Computed values

| compound | space group | system | method | remark | cell volume per atom [Å³/atom] | observed |
|---|---|---|---|---|---|---|
| Ruddlesden-Popper Sr2HfO4 | I4/mmm | +2% uniaxial strain along [100] | PET-OMAD-S (machine-learned potential) | - | 15 | - |
| PdNi7Si8 | Pm, No. 6 | - | GFN1-xTB (tight binding) | doubtful: it relaxed to a cell whose proportions differ from the given one's by over 8% | 14 | - |
| Y2Pt2BiSb | R3m, No. 160 | - | PBE | - | 25 | - |
| wurtzite AlN | P63mc | -1.6% uniaxial strain along [0001] | LDA | - | 10 | unstrained AlN (P63mc): volume 10.43 Å³/atom (diffraction) |
| RuIn3 | P4_2/mnm, No. 136 | +1.5% uniaxial strain along [001] | r2SCAN | - | 23 | - |
| L12 Pd3Fe | Pm-3m, No. 221 | -1.2% biaxial strain in the (001) plane | PET-OMat-S (machine-learned potential) | - | 15 | - |
| Mg3SnO4 | Cm, No. 8 | - | MACE-MPA-0 (machine-learned potential) | - | 14 | - |
| ordered Hf1.5Ti0.5AlC | P-3m1, No. 164 | - | PBEsol | - | 16 | - |